Calculated properties

Within r2SCAN+rVV10, the In_Mg defect in monoclinic Mg2MnO3 [C2/m] (on 1 of 8 sublattice sites) is found to have a calculated maximum bandgap in the neighbourhood of the Fermi energy of 1.373 eV and a calculated energy separation between the highest filled and lowest empty states of 0.000 eV. Within DFT (r2SCAN), the Sb_As× defect in triclinic Al6AsPSb4 [P1] (simulation box of 48 atoms) is found to have a calculated maximum bandgap in the neighbourhood of the Fermi energy of 1.198 eV and a calculated energy separation between the highest filled and lowest empty states of 1.198 eV. Within HISS, an atomically thin sheet of H2S2SeTh2 is found to have a calculated maximum bandgap in the neighbourhood of the Fermi energy of 4.134 eV and a calculated energy separation between the highest filled and lowest empty states of 4.134 eV. The Fe_Ni defect in orthorhombic MgNiO2 [Pmmm] (on 1 of 8 sublattice sites) was studied in revPBE0 (remark: doubtful), where its calculated maximum bandgap in the neighbourhood of the Fermi energy equals 3.740 eV. Within hybrid DFT (HSE06), delafossite CuO2Sc [R-3m] is found to have a calculated maximum bandgap in the neighbourhood of the Fermi energy of 3.632 eV and a calculated energy separation between the highest filled and lowest empty states of 3.632 eV. In experiments on it, the optical gap is 3.88 eV (3-layer polytype, powder, UV-vis absorption spectra). The F_O defect (site 3 of 3) in monoclinic HfMgO6Y2 [P2_1/c] (on 1 of 24 sublattice sites) was studied in hybrid DFT (HSE06), where its calculated maximum bandgap in the neighbourhood of the Fermi energy equals 5.095 eV, its calculated energy separation between the highest filled and lowest empty states equals 1.442 eV, its net spin magnetization integrated over the cell equals 1 μB and its maximum site-projected spin moment equals 0.212 μB. The Sb_P defect (next to 4 N) in orthorhombic N6OP4 [Pnnm] (on 1 of 16 sublattice sites) was studied in GW (G0W0@PBE), where its calculated maximum bandgap in the neighbourhood of the Fermi energy equals 4.857 eV and its calculated energy separation between the highest filled and lowest empty states equals 4.857 eV. Y substituting for Sn in chalcopyrite ZnSnP2 [I-42d] (1 in 8) was studied in hybrid DFT (HSE06), where its calculated maximum bandgap in the neighbourhood of the Fermi energy equals 1.754 eV and its calculated energy separation between the highest filled and lowest empty states equals 0.000 eV. Experiment gives undoped ZnSnP2 (I-42d) a band gap of 1.66 eV (298 K, direct).